Computed values

compound; space group; system; measured; functional; remark; result
hexagonal-diamond germanium; -; -; Ge (phase not stated): Debye temperature 378 K (elastic-limit (low-temperature) value, semiconducting phase); GGA-PBE; doubtful; Debye temperature Θ_D from the average sound velocity 331.9 K
cubic tungstic oxide; -; +3% uniaxial strain along [111], other dimensions held; unstrained WO3 (P21/c): band gap 2.7 eV; PBE0@PBE; -; calculated E_gap 2.7 eV
Ru2GeSi; P4/mmm; +1% biaxial strain in the (110) plane; unstrained RuSi0.5Ge0.5 (alloy, P213): band gap 0.2 eV (electrical transport); revTPSS; -; calculated E_gap 0.0 eV
HfTi2VSi8; Pm, monoclinic; -; -; r²SCAN; -; "ρ 5.288 g/cm³; average nearest-neighbor distance 2.493 Å; a-axis lattice constant 7.052 Å; lattice parameter b 3.573 Å; c 7.076 Å; β (conventional cell) 104.4 deg"
Cd2ZnCl6; P-3m1, trigonal; -; -; r²SCAN+D3(BJ); -; effective mass of electrons 0.38 mₑ
chalcopyrite silver aluminum diselenide; -; +3% biaxial strain in the (110) plane, other dimensions held; -; GGA-PBE; -; lowest optical phonon frequency at Γ (imaginary shown as negative) 31.70 1/cm
Ge4As2BrI; Cm, monoclinic; -; -; GGA-PBEsol; -; "a-axis lattice constant 13.44 Å; lattice parameter b 3.981 Å; c 7.278 Å; ρ 5.654 g/cm³; average nearest-neighbor distance 2.734 Å; β (conventional cell) 102.6 deg"
SrCaTi2O6; I-42m, tetragonal; +4.5% shear strain between [100] and [001]; -; PBEsol+U; -; calculated E_gap 2.8 eV
silicon carbide; P-6m2, hexagonal; -; SiC (phase not stated): formation enthalpy -65.3 kJ/mol (298 K, marked uncertain); GGA-PBEsol; -; formation energy from the elements 0.9 eV/atom
carbon; R-3, rhombohedral; -; C (diamond, Fd-3m): band gap 5.5 eV; GGA-PBEsol; -; calculated E_gap 3.3 eV
sinoite (disilicon dinitride oxide); -; -; -; r²SCAN; without LO-TO splitting; maximum zone-center phonon frequency (no LO-TO splitting) 1082 1/cm
Ni3Cu3In2; Pmm2, orthorhombic; -; -; r²SCAN; -; V/N 13 Å³/atom
B2 MnRh; -; -; -; optB88-vdW; doubtful; average electron speed at the Fermi level 3.531 10⁵ m/s
AgAl; P-6m2, hexagonal; -; AgAl (R-3m): volume 17.18 Å³/atom (diffraction); r²SCAN; -; V/N 16 Å³/atom
MgAlCH; P4/mmm, tetragonal; +1.5% uniaxial strain along [110], other dimensions held; -; SevenNet-0 (machine-learned potential); doubtful: it relaxed to a cell whose proportions differ from the given one's by over 8%; "E(ε) − E(0) 2.268 meV/atom; longitudinal stress in uniaxial tension (+) or compression (−) 4.906 GPa"
ScCu2GaO4; P-3m1, trigonal; +1.6% uniaxial strain along [0001]; -; PBE+U; -; "E(ε) − E(0) 3.083 meV/atom; longitudinal stress in uniaxial tension (+) or compression (−) 5.214 GPa"
Lu2Ge2O5; P-3m1; -; -; GGA-PBE; doubtful: it includes the strain energy of another functional's geometry; formation energy from the elements -2.1 eV/atom
ordered In0.75Ga0.25N; P3m1, trigonal; +1% biaxial strain in the (0001) plane, other dimensions held; -; GGA-PBEsol; -; "E(ε) − E(0) 2.702 meV/atom; average in-plane normal stress (+ tensile, − compressive) 3.148 GPa"
Cr3Se4; -; free-standing 2D crystal; -; PW91; -; net magnetic moment μ 1.4 Bohr magnetons per atom
CsRbCl8; Pc; +0.75% biaxial strain in the (100) plane; -; GGA-PBE; doubtful; "c 10.41 Å; first-shell Cs bond distance (max.) 4.400 Å"
thallium gallium telluride; -; free-standing 2D crystal, -0.75% uniaxial strain in its plane, at right angles to a shortest lattice vector; -; revPBE; -; calculated E_gap 0.6 eV
Sb2S3; C2/m; -; -; revPBE+D3(BJ); doubtful: the k-points may have missed a band edge, or a crossing of bands; effective mass of electrons 0.18 mₑ
GeSc2SeTe3; Imm2, orthorhombic; +0.8% uniaxial strain along [010]; -; GGA-PBE; -; "E(ε) − E(0) 0.630 meV/atom; longitudinal stress in uniaxial tension (+) or compression (−) 0.874 GPa"
BaSrZr2O6; P4/mmm, tetragonal; -; -; GGA-PBEsol; -; calculated E_gap 3.2 eV
P; -; sheet; -; GGA-PBEsol; -; average two-dimensional elastic modulus E_2D 80.73 N/m
YScAlN3; Imm2, orthorhombic; -2% biaxial strain in the (010) plane; -; GGA-PBEsol; -; "a-axis lattice constant 3.079 Å; lattice parameter b 4.698 Å; c 9.253 Å; ρ 5.034 g/cm³; average nearest-neighbor distance 2.112 Å; min. Sc–1NN distance 2.112 Å"
Bi2Se2Te; -; sheet, +0.8% biaxial strain in its plane; -; DFT-LDA; -; calculated E_gap 1.0 eV
cubic ReO3; Pm-3m; started as Im-3; -; DFT-LDA; -; "density of states N(E) averaged over approximately E_F ± 0.4 eV 0.227 states/eV per atom; ΔE relative to Pm-3m -9.69 meV/atom"
Pb2CGe; P3m1, trigonal; -; -; GGA-PBE; -; lowest optical phonon frequency at Γ (imaginary shown as negative) -29.55 1/cm
LiInSi2O6; Pmm2, orthorhombic; -; -; GGA-PBE; doubtful: it includes the strain energy of another functional's geometry; formation energy from the elements -2.1 eV/atom
4H-zinc(II) sulfide; -; started as P63mc (form 2); "ZnS (phase not stated): Young's modulus 75 GPa (single crystal); ZnS (β, F-43m): shear modulus 31.2 GPa"; Stillinger-Weber (force field); -; "G_Hill 22.28 GPa; modulus of elasticity (Hill average) 61.14 GPa; elastic stiffness coefficient c11 111.2 GPa; elastic stiffness coefficient c12 65.25 GPa; elastic stiffness coefficient c13 63.42 GPa; elastic stiffness coefficient c33 112.0 GPa"
HfVW; Imma, orthorhombic; -; -; GGA-PBEsol; -; density of states N(E) averaged over approximately E_F ± 0.2 eV 1.224 states/eV per atom